Calculated properties

With r²SCAN, we obtain for LiYS2 (I41/amd, no. 141) (-1.6% biaxial strain in the (001) plane) an elastic strain energy of 5.934 meV atom⁻¹ and a mean biaxial stress (tension positive) of -2.975 GPa.

Calculations on AlBN2 (Pmc21, no. 26) with r²SCAN (remark: without LO-TO splitting) yield a maximum zone-center phonon frequency (no LO-TO splitting) of 1014 cm-1.

With r²SCAN, we obtain for Nb2AlSb3 (P-4m2, no. 115) a unit-cell edge length a of 3.834 Å, a lattice parameter c of 8.363 Å, a crystal density of 7.808 g/cc and an average nearest-neighbour interatomic distance of 2.835 Å.

With r²SCAN, we obtain for ReIr5 (Cmmm, no. 65) (+1.5% biaxial strain in the (001) plane) a unit-cell edge length a of 3.907 Å, a b lattice parameter of 11.69 Å, a lattice parameter c of 3.814 Å, a crystal density of 21.87 g/cc, an average nearest-neighbour interatomic distance of 2.690 Å and a shortest Ir–neighbor distance in the first coordination shell of 2.670 Å.

Calculations on Na2SrMgBi2 (P-4m2, no. 115) with PBEsol (remark: without LO-TO splitting) yield a maximum zone-center phonon frequency (no LO-TO splitting) of 187 cm-1.

With r²SCAN, we obtain for Cd2SnSiP4 (I-42m) a calculated bandgap of 0.54 eV.

Calculations on rhombohedral LaGaO3 (-3% uniaxial strain along [0001]) with PBEsol yield an average volume per atom of 11.5 Å³ per atom. In experiments on unstrained LaGaO3 (R-3c), the volume is 11.91 Å³/atom (diffraction).

Calculations on Cd3Hg2Se5 (I-4m2) (-2% uniaxial strain along [100]) with HSE06 yield a calculated bandgap of 0.65 eV.